- PbCdInF$_{7}$ (space group Cm): HSE06 formation energy per atom -2.44 eV/atom
- Y$_{6}$CoI$_{11}$ (space group P$\bar{1}$): r2SCAN+U+rVV10 calculated density 4.92 g/cm3
- ThAgGeSb (space group P4/nmm): r2SCAN net magnetization 0.00 μB/atom
- MnCoGa (space group P$\bar{3}$m1): r2SCAN formation energy per atom -0.23 eV/atom
- NaBiO3 (space group Pnna): r2SCAN incompressibility 89 GPa
- Ge$_{5}$As$_{2}$S$_{8}$ (space group Cm), without spin polarization: r2SCAN+rVV10 formation energy per atom -0.18 eV/atom
- ZnMn$_{4}$S$_{5}$ (space group I$\bar{4}$m2): r2SCAN+rVV10 calculated density 3.58 g/cm3, formation energy ΔE$_{cp}$ relative to the most competing phases 5 meV/atom, cohesive energy 4.16 eV/atom
- Al$_{2}$Se$_{3}$ (space group P1): HSEsol volume per atom 24.6 Å³ per atom; vs measured: Al2Se3 (Cc): volume = 24.63 Å³/atom (diffraction)
- SiH4 (space group P21/c): r2SCAN+D3 calculated smallest direct band-gap energy E$_{g}$,dir 6.64 eV
- ordered Cu$_{3}$Ta$_{0.5}$Nb$_{0.5}$Se$_{4}$ (space group F$\bar{4}$3m): HSE06 net magnetization 0.00 μB/atom
- Si$_{2}$I$_{5}$ (space group P$\bar{1}$): r2SCAN+D4 net magnetization 0.00 μB/atom
- Sm$_{3}$CuSiS$_{7}$ (space group P6$_{3}$): r2SCANh (remark: 4f levels left out) calculated smallest direct band-gap energy E$_{g}$,dir 2.71 eV
- Cd$_{3}$As$_{2}$ (space group P4$_{2}$/nmc): r2SCAN+rVV10 incompressibility 54 GPa; vs measured: Cd3As2 (tetragonal phase I, I41/acd): bulk modulus = 54 GPa (300 K, high-pressure powder XRD)
- Y$_{2}$ThSi$_{3}$ (space group Cmcm): r2SCAN volume per atom 22.7 Å³ per atom
- PbZnF6 (space group R-3): AFQMC on cohesion (with the RPA's size correction) AFQMC atomization energy per atom 3.52 eV/atom, correlation share of E$_{coh}$ 37 %
- Li3Cr5Te8 (space group R-3m): PBE net magnetization 1.06 μB/atom
- BiIrF$_{6}$ (space group R$\bar{3}$): r2SCAN volume per atom 14.9 Å³ per atom
- K2NaInBi2 (space group P-4m2): r2SCAN+rVV10 calculated density 5.09 g/cm3, formation energy ΔE$_{cp}$ relative to the most competing phases 9 meV/atom, cohesive energy 2.29 eV/atom, density of states at the Fermi level 0.03 per eV per atom
- MnH2 (space group P-3m1, trigonal): r2SCAN+rVV10 volume per atom 8.3 Å³ per atom
- DyTl (space group Pm-3m): r2SCAN volume per atom 26.8 Å³ per atom; vs measured: volume = 26.22 Å³/atom (diffraction)
- Li$_{5}$Tl$_{2}$ (space group R$\bar{3}$m): r2SCAN net magnetization 0.00 μB/atom
- Ag$_{2}$CoTe$_{2}$ (space group Ibam): r2SCAN calculated density 8.06 g/cm3, formation energy ΔE$_{cp}$ relative to the most competing phases 101 meV/atom, cohesive energy 3.01 eV/atom, density of states at the Fermi level 0.39 per eV per atom
- BeBCN3 (space group P1): r2SCAN calculated VBM–CBM gap 2.65 eV
- Mg$_{3}$Cu$_{2}$Si (space group P$\bar{3}$m1): r2SCAN volume per atom 16.0 Å³ per atom